At the r2SCAN level, Ba3Zn2(BO3)3F in Pnma, #62 (remark: has imaginary modes; without LO-TO splitting) shows a maximum zone-center phonon frequency (no LO-TO splitting) of 1372 cm-1.

According to r2SCAN, Hf6Al6N in Fd-3m, #227 (remark: without LO-TO splitting) has a maximum zone-center phonon frequency (no LO-TO splitting) of 447 cm-1.

According to r2SCAN, calcium hexaboride in Pm-3m, #221 (remark: without LO-TO splitting) has a maximum zone-center phonon frequency (no LO-TO splitting) of 1282 cm-1. In experiments on it, the highest zone-centre phonon is 1279 cm⁻¹ (powder, Raman at ambient pressure).

At the r2SCAN+rVV10 level, Nb4SiTe4 in Pbam, #55 (remark: without LO-TO splitting) shows a maximum zone-center phonon frequency (no LO-TO splitting) of 530 cm-1.

At the r2SCAN+rVV10 level, MgAl2Te3Se in P1, #1 (remark: without LO-TO splitting) shows a maximum zone-center phonon frequency (no LO-TO splitting) of 352 cm-1.

According to r2SCAN+U, BaMoF7 in P2_1/m, #11 (remark: has imaginary modes; without LO-TO splitting) has a maximum zone-center phonon frequency (no LO-TO splitting) of 633 cm-1.

At the r2SCAN+rVV10 level, Ga2ZrI6 in R-3, #148 (remark: without LO-TO splitting) shows a maximum zone-center phonon frequency (no LO-TO splitting) of 173 cm-1.

At the r2SCAN level, YGaF6 in Fm-3m (remark: has imaginary modes; without LO-TO splitting) shows a maximum zone-center phonon frequency (no LO-TO splitting) of 653 cm-1.